Calculated properties

| crystal | symmetry | system | functional | remark | result | expt. |
|---|---|---|---|---|---|---|
| stannite-type CZGSe | - | - | OFR2 | - | energy of formation -0.38 eV/atom | - |
| tetragonal AuBr3Cs perovskite | - | on the r2SCAN+rVV10 structure | TASK | - | calculated least direct gap 0.53 eV | band gap = 1.6 eV (optical measurement) |
| zinc-blende ZnSe | F-43m | on the r2SCAN structure | HSE06 with spin-orbit coupling | - | calculated band gap 2.28 eV | band gap = 2.67 eV (300 K, direct) |
| H-form phosphorus(V) oxide | - | - | RPBE | - | energy of formation -1.81 eV/atom | formation enthalpy = -2.23 eV/atom (M form, 291 K, from white P, combustion calorimetry) |
| α-lithium nitride | - | - | PET-OMat (a learned potential that was trained on PBE), at its own relaxed structure and not DFT's | - | volume 11.1 Å³/atom | volume = 11.36 Å³/atom (diffraction) |
| α-niobium dioxide | - | - | RPBE | - | calculated band gap 0.51 eV | band gap = 0.88 eV |
| cubic mercury chromium selenide (HgCr2Se4) | Fd-3m | - | AM05 | - | volume 22.0 Å³/atom | - |
| monoclinic AsKSe2 | Cc | - | B3LYP | - | energy of formation -0.72 eV/atom | - |
| portlandite (hydrated lime) | - | - | r2SCAN, Reuss's bound, as under hydrostatic pressure | - | bulk modulus 34 GPa | bulk modulus = 37.8 GPa (powder, static compression) |
| cubic Laves phase GdIr2 | - | - | vdW-DF-cx | - | lattice constant a 7.528 Å | a = 7.55 Å (C15 Cu2Mg type) |
| alpha-quartz GeO2 | P3121 | - | rev-vdW-DF2 | - | energy of formation -1.69 eV/atom | formation enthalpy = -550 kJ/mol (298 K, thermochemical tables) |
| monoclinic LiO8W2Yb | P2/c | - | r2SCAN+D4 | - | lattice constant a 4.954 Å; lattice constant b 5.833 Å; lattice constant c 10.805 Å; cell angle β 114.63 degrees | - |
| Co2MnGe | Fm-3m | - | r2SCAN+rVV10 | - | lattice constant a 5.668 Å | a = 5.76 Å (polycrystal, 295 K, X-ray diffraction) |
| orthorhombic indium(I) bromide (InBr) | Cmcm | - | r2SCAN+rVV10 | - | lattice constant a 4.515 Å; lattice constant b 12.204 Å; lattice constant c 4.516 Å | a = 4.46, b = 12.39, c = 4.73 Å (diffraction, on the paper's own axes) |
| monoclinic NaP2S6Sm | P21/c | on the r2SCAN structure | G0W0@HSE06 | 4f levels left out | calculated least direct gap 4.77 eV | - |
| tetragonal EuIr2Si2 | I4/mmm | - | PBE | in its own antiferromagnetic order | net moment 0.00 μB/atom | - |
| orthorhombic Eu3In2P4 | Pnnm | - | LAK | - | lattice constant a 6.803 Å; lattice constant b 16.172 Å; lattice constant c 4.328 Å | a = 6.699, b = 16.097, c = 4.271 Å (90 K, diffraction, on the paper's own axes) |
| rock-salt EuSe | Fm-3m | - | vdW-DF2 | - | net moment 3.50 μB/atom | saturation moment per atom = 3.38 μB |
| tetragonal dimanganese boride | - | - | SCAN | - | volume 9.2 Å³/atom | volume = 9.29 Å³/atom (diffraction) |
| RbCoF3 | Pm-3m | - | vdW-DF-cx | - | volume 13.9 Å³/atom | - |
| paraelectric antimony sulfide iodide | - | on the r2SCAN+rVV10 structure | B3LYP | it relaxed far from the starting structure | calculated band gap 2.66 eV | band gap = 1.9 eV (powder, room-temperature diffuse reflectance) |
| C40 CrSi2 | P6222 | - | LAK | - | calculated band gap 0.72 eV | band gap = 0.3 eV (approximate) |
| A15 AuZr3 | - | - | r2SCANh | - | volume 20.9 Å³/atom | volume = 20.64 Å³/atom (diffraction) |
| orthorhombic Cs2Ge3Se8Zn | P212121 | on the r2SCAN+rVV10 structure | HSE06 | - | calculated least direct gap 2.33 eV | band gap = 2.31 eV (orthorhombic) |